Computed values

## monoclinic Co₂Ni₂GeSi₃ in Pm
rSCAN results
remark: doubtful: it includes the strain energy of another functional's geometry
ΔH_f: -0.39 eV per atom

## Li3BiSe3 in R3c
PET-MAD-S 1.6+D3(BJ) (machine-learned potential) results
remark: without LO-TO splitting
highest optical phonon frequency at Γ: 406 cm⁻¹

## β-quartz SiO₂, +0.5% axial strain in the [11̄00] direction
BKS (force field) results
atomic volume: 13.8 Å³ per atom
experiment: unstrained SiO2 (P6222): volume = 13.23 Å³/atom (diffraction)

## TaCo2 in Fd-3m, +1% biaxial strain in the (111) plane
DFT-PBEsol results
remark: doubtful
half-trace of the in-plane stress tensor (compression negative): 4.977 GPa